formula, space group, case, functional, remark, result, lab value
Pb3S2Se, No. 164, -, LDA, -, cell volume per atom 25.9 Å^3/atom, -
ordered HfS1.2Se0.8, No. 156, "(0001) biaxial strain, ε = +1%", PBE+D3(BJ), -, cell volume per atom 23.0 Å^3/atom, -
ordered Mg0.25Cd0.75O, No. 156, [0001] axis strained uniaxially by +1%, LDA, -, cell volume per atom 14.7 Å^3/atom, -
Li2PdPbO4, No. 119, -, PBE, -, density of states within about 0.2 eV of the Fermi energy 0.225 states/eV per atom, -
ordered In0.5GaAl0.5O3, No. 146, "+1% [1-100] uniaxial strain, lateral dimensions fixed", SCAN, doubtful, hole eff. mass (directional harmonic avg.) 1.651 m₀, -
Sc2InGaO6, R3, +1.5% uniaxial strain along [1-100], PET-OMAD-S (machine-learned potential), -, E(ε) − E(0) 1.483 meV/atom; axial stress under uniaxial loading (tensile positive) 2.856 GPa, -
WC-type NbN, P-6m2, +1.5% biaxial strain in the (0001) plane, PBEsol, -, strain component in the direction normal to (0001) -0.520 %, -
MoPt, No. 123, -, EAM (force field), -, cell volume per atom 15.8 Å^3/atom, -
Ga2InP2Sb, No. 156, -, LDA, -, elastic stiffness c44 32.06 GPa; Poisson's ratio ν_H in the Hill approximation 0.271; calculated Vickers hardness (empirical relation) 5.564 GPa; polycrystalline longitudinal elastic wave velocity v_l 4.839 km s⁻¹; polycrystalline shear wave velocity 2.710 km s⁻¹; Debye temperature (elastic) 310.6 K, -
SrMg2Pb, P4/mmm, -, LDA, -, density of states within about 0.2 eV of the Fermi energy 0.516 states/eV per atom; Fermi-surface average of v_F 6.286 10⁵ m/s, -
Ta2F, No. 69, -, LAK, -, density of states within about 0.2 eV of the Fermi energy 0.601 states/eV per atom; Fermi-surface average of v_F 4.900 10⁵ m/s, -
ordered In0.75Ga0.25Se, No. 156, -, LDA, without LO-TO splitting, highest Γ-point phonon frequency 266 1/cm, -
Li2MgPb, No. 194, "(10-10) biaxial strain, ε = -2.4%", PBEsol, -, E(ε) − E(0) 5.630 meV/atom; average in-plane stress (tensile positive) -1.671 GPa, -
2H-WSe2, P63/mmc, -1.2% biaxial strain in the (0001) plane, PET-OMat-S+D3(BJ) (machine-learned potential), without LO-TO splitting, highest Γ-point phonon frequency 308 1/cm, unstrained WSe2 (P63/mmc): highest zone-centre phonon = 310 cm⁻¹ (resonant Raman scattering)
Be15Ti6Co8, No. 225, -, PBE, -, total magnetic moment per atom 0.00 Bohr magnetons per atom, -
As3Sb, Pm, at 2 GPa, LDA, without LO-TO splitting, highest Γ-point phonon frequency 214 1/cm, -
ordered Sc0.8In0.2N, No. 166, "(0001) biaxial strain, ε = -3%", PBEsol, -, average in-plane stress (tensile positive) -15.99 GPa, -
Al2NP, No. 160, "+1% [1-100] uniaxial strain, lateral dimensions fixed", r2SCAN, -, avg. NN distance r_NN 2.028 Å; shortest P nearest-neighbour distance 2.249 Å; longest P bond length in the first coordination shell 2.341 Å, -
Ti8C5, No. 166, "(0001) biaxial strain, ε = -1.5%", GFN1-xTB (tight binding), -, E(ε) − E(0) 5.949 meV/atom; average in-plane stress (tensile positive) -5.684 GPa, -
AgCuAl, No. 156, "+2.4% [0001] uniaxial strain, lateral dimensions fixed", PBEsol, -, calculated bandgap 0.00 eV, -
LiPd2As, No. 225, -, PET-OMAD-S (machine-learned potential), without LO-TO splitting, highest Γ-point phonon frequency 376 1/cm, -
TaVCSn, No. 25, P = 10 GPa, r2SCAN, -, density of states within about 0.2 eV of the Fermi energy 0.469 states/eV per atom; Fermi-surface average of v_F 3.590 10⁵ m/s, -
CsV3NbO9, No. 31, -, PBE+U, -, formation enthalpy -2.61 eV/atom, -
YbH2, No. 62, [100] axis strained uniaxially by -2%, PBEsol, -, static relative permittivity 9.2, -